DFT results

With DFT-PBE, we obtain for SnSi4C5 (I-4m2) an energy of formation of 0.01 eV per atom.
With WC, we obtain for rock-salt lead(II) telluride (Fm-3m) an energy of formation of -0.37 eV per atom. Experimentally, PbTe (Fm-3m) has a formation enthalpy of -68.6 kJ/mol (cubic, 298 K).
With DFT-PBEsol, we obtain for CoPdBiAs (Pmm2) a density of states within about 0.2 eV of the Fermi level of 0.728 states/eV per atom.
Calculations on boron nitride (Fmm2) (-1% axial strain in the [010] direction) with DFT (LDA) yield a volume of 8.7 Å³ per atom. Measurements on unstrained BN (F-43m) find a volume of 5.91 Å³/atom (diffraction).
Calculations on Sn3GeO8 (C2/m) with PBE0@PBE yield a computed band gap of 3.40 eV.
Calculations on a sheet of vanadium ditelluride (lattice fixed to that of CrTe2) with DFT (LDA) yield a largest spin moment on one atom of 0.425 μB.
Calculations on Ca2Cl3Br (P3m1) with HSE06@PBE yield a computed smallest direct gap of 6.531 eV.
Calculations on GeWO5 (I4mm) with HSE06@PBE yield a computed band gap of 3.75 eV.